- GaAl2P3 in I-4m2: GFN1-xTB (tight binding) average volume per atom 21.8 A^3/atom
- Ga$_4$P$_3$N in P-43m: PET-OMat-S (machine-learned potential) average volume per atom 18.3 A^3/atom
- Li$_4$Sc$_2$BiSbS$_8$ in P-1: DFT-PBEsol average volume per atom 18.8 A^3/atom
- θ-Al$_2$O$_3$: rigid-ion Morse (force field) average volume per atom 8.9 A^3/atom [lab value: volume 9.37 Å³/atom (diffraction)]
- PtNiSi2 in Pmn21: WC average volume per atom 13.6 A^3/atom
- Na$_4$MgTe$_2$Cl$_2$ in I4/mmm: DFT-PBE average volume per atom 26.3 A^3/atom
- Nb$_2$CN in Pmmn: PET-OMAD-S (machine-learned potential) average volume per atom 10.8 A^3/atom
- AgTe$_2$Se in I4/mmm: DFT-PBE average volume per atom 26.4 A^3/atom
- LiMg$_2$Pt in Fm-3m: DFT-PBEsol average volume per atom 16.1 A^3/atom
- Cd$_2$TeSe in P-4m2: PBE+D3(BJ) average volume per atom 32.0 A^3/atom
- Bi$_2$O$_2$IBr in Pmn2$_1$: DFT-PBEsol average volume per atom 23.3 A^3/atom
- CuPt-ordered InGaP$_2$: DFT-PBEsol average volume per atom 22.7 A^3/atom
- low quartz (SiO$_2$): DFT-r2SCAN average volume per atom 12.7 A^3/atom [lab value: volume 12.62 Å³/atom (diffraction)]
- Bi$_5$SbSeTe$_8$ in Cm: PBE+D3(BJ) average volume per atom 32.7 A^3/atom
- EuTe in Fm-3m: DFT-PBEsol average volume per atom 32.4 A^3/atom [lab value: volume 35.68 Å³/atom (diffraction)]
- Cd$_3$Hg$_2$SeTe$_4$ in I-4m2: PET-OMAD-S+D3(BJ) (machine-learned potential) average volume per atom 31.9 A^3/atom